Li2OsFeN6 in R-3, P = 8 GPa
functional: PBE
volume: 9.1 Å³ per atom

Mg3CTe in Pm-3m, +2.4% biaxial strain in the (001) plane
functional: GW (G0W0 from PBE)
calculated smallest direct gap: 1.021 eV

Al6MoO12 in R-3, [11-20], [1-100] shear strain component = +1.12%
functional: PET-MAD-S 1.6 (machine-learned potential)
energy relative to the unstrained cell: 0.454 meV/atom
shear stress: 1.442 GPa

thallium chloride in Pm-3m
functional: HSE03
calculated band gap: 2.80 eV
experiment: band gap 3.22 eV (indirect)

GeBiSbSe4 in I-4m2, P = 6 GPa
functional: PBEsol
lattice constant a: 5.561 Å
lattice constant c: 10.90 Å
density: 7.087 g/cm³
mean distance to the nearest neighbour: 2.713 Å
shortest distance from Se to its first shell of neighbours: 2.621 Å
longest distance from Se to its first shell of neighbours: 2.842 Å

Cu2SnP2Cl2 in Fmm2
functional: LDA
remark: doubtful: it includes the strain energy of another functional's geometry
formation energy: -0.25 eV per atom

KScTi2O6 in I-42m
functional: CHGNet 0.3.0 (machine-learned potential)
volume: 11.3 Å³ per atom

Sc3YIn2Ga3N9 in P31m, -2% [1-100] uniaxial strain
functional: PET-MAD-S 1.6 (machine-learned potential)
energy relative to the unstrained cell: 3.190 meV/atom
uniaxial stress, positive in tension: -4.490 GPa

Co6Cu in R-3m, -2% equibiaxial strain in (0001)
functional: MEAM (force field)
volume: 10.9 Å³ per atom

PdNiGe in P4/nmm, +1.5% equibiaxial strain in (001)
functional: PW91
density of states within about 0.2 eV of the Fermi level: 0.175 states/eV per atom

demicheleite-(Br) (bismuth sulfobromide)
functional: PET-OMat-S+D3(BJ) (machine-learned potential)
volume: 26.8 Å³ per atom
experiment: volume 26.00 Å³/atom (diffraction)

RuBiFe2O6 in R3
functional: MACE-MPA-0 (machine-learned potential)
remark: without LO-TO splitting
highest zone-center phonon: 529 cm⁻¹

SnSi5 in P3m1, +2.4% equibiaxial strain in (0001)
functional: PET-OMAD-S (machine-learned potential)
remark: without LO-TO splitting
highest zone-center phonon: 467 cm⁻¹

CoPt2NiSi4 in Pm
functional: LDA
volume: 13.0 Å³ per atom

K4PbI6 in Pbam, in the Tl4PbI6 lattice
functional: PBEsol
calculated band gap: 2.95 eV

lead(II) oxide, nanosheet, +2% in-plane biaxial strain
functional: PBE
energy relative to the unstrained cell: 4.328 meV/atom
mean in-plane stress, positive in tension: 0.946 N/m

Pb2BiTaO6 in Amm2, -0.5% equibiaxial strain in (001)
functional: MACE-MPA-0 (machine-learned potential)
volume: 17.6 Å³ per atom

antimony selenide in Pnma
functional: PET-OMat-S+D3(BJ) (machine-learned potential)
volume: 26.4 Å³ per atom
experiment: volume 26.92 Å³/atom (diffraction)

Co2AlCu in P-6m2, in the Co2NiCu lattice
functional: PBE
Drude plasma energy (along c): 4.926 eV
resistivity times mean free path, ρλ (mean over directions): 7.528 10⁻¹⁶ Ω m²
resistivity times mean free path, ρλ (in the basal plane): 7.116 10⁻¹⁶ Ω m²
resistivity times mean free path, ρλ (along c): 8.513 10⁻¹⁶ Ω m²

TaSnS4 in P-6m2
functional: PBE+D3(BJ)
calculated band gap: 0.00 eV

Fe2IrNi5 in I4/mmm
functional: PBE+rVV10L
calculated band gap: 0.00 eV

Cs2CuAlCl6 in Fm-3m, in the Cs2CuAlBr6 lattice
functional: PBE
calculated band gap: 0.69 eV

CoAg2Al in P3m1, FM ordering
functional: LDA
density of states within about 0.4 eV of the Fermi level: 0.728 states/eV per atom
spin polarisation near the Fermi level: -39.27 %
largest spin moment on one atom: 1.069 μB

LaCN2Cl in P2_1/m
functional: optB88-vdW
remark: doubtful
hole mass (harmonic mean over directions): 4.535 m_e